SnSi6C (space group P3m1), at 5 GPa / DFT (PBEsol) / lowest optical phonon frequency at Γ (imaginary shown as negative): 32.71 1/cm
TiNbP2 (space group R3m) / DFT (PBEsol) / mean atomic volume: 15.4 Å3/atom
B20 RuGe, -0.5% uniaxial strain along [110] / WC (remark: doubtful: the gap is so narrow that the bands may be crossed or inverted) / calculated energy gap: 0.09 eV; vs experimental value: unstrained RuGe (B20 cubic, P213): band gap = 0.15 eV (ceramic, electrical resistivity)
Rh3CuLi2S6 (space group R-3) / rMS-RPBEl / heat of formation: -0.56 eV per atom
Pt (space group P63/mmc) / HSE06 hybrid DFT / mean atomic volume: 15.2 Å3/atom; vs experimental value: Pt (Fm-3m): volume = 15.08 Å³/atom (diffraction)
titanium monosilicide (space group Cmcm) / SOGGA / DOS near E_F (about ±0.2 eV): 0.374 states/eV per atom / average band velocity magnitude at E_F: 3.438 10⁵ m/s
FeV (space group Pm-3m) / AM05 / calculated energy gap: 0.00 eV
Al3InP3As (space group Pmm2), +1.5% biaxial strain in the (001) plane, other dimensions held / HISS / calculated lowest direct band-gap energy E_dir: 2.522 eV
In3Se2S2 (space group C2/m), -4.5% biaxial strain in the (001) plane, other dimensions held / PET-OMat-S (machine-learned potential) / lowest optical phonon frequency at Γ (imaginary shown as negative): 51.67 1/cm
A15 Ta3Au (space group Pm-3n), +0.5% uniaxial strain along [001] / r2SCAN meta-GGA / DOS near E_F (about ±0.2 eV): 1.386 states/eV per atom / energy relative to the unstrained structure: 0.456 meV per atom / uniaxial stress σ (positive in tension): 1.756 GPa
Pt2Co3Rh (space group P2/m) / DFT (PBEsol) / average of the 12 shortest interatomic distances from the Rh site: 2.609 angstrom
Ti2Ta2GeSi (space group P4mm) / DFT (PBEsol) (remark: without LO-TO splitting) / ω_max(Γ): 418 1/cm
PtNi3Ti4Ge4 (space group P-43m) / DFT (PBEsol) / orientationally averaged effective hole mass (harmonic average): 0.787 mₑ / Hill shear modulus: 81.10 GPa / aggregate Young's modulus Y (VRH): 208.3 GPa / highest zone-center phonon frequency of the computed cell: 311.5 1/cm / mixing energy relative to TiPtGe and TiNiGe in the F-43m structure: 18.04 meV per atom / Poisson's ratio (Hill): 0.284
Rh2MgCa2 (space group Immm) / HSE06 hybrid DFT / heat of formation: -0.49 eV per atom
SrTeO4 (space group R-3m) / r2SCAN meta-GGA / orientationally averaged effective hole mass (harmonic average): 4.057 mₑ
Pb3SrO4 (space group I4mm) / DFT-LDA (remark: doubtful: it relaxed to a cell whose proportions differ from the given one's by over 8%) / electron band mass: 0.41 mₑ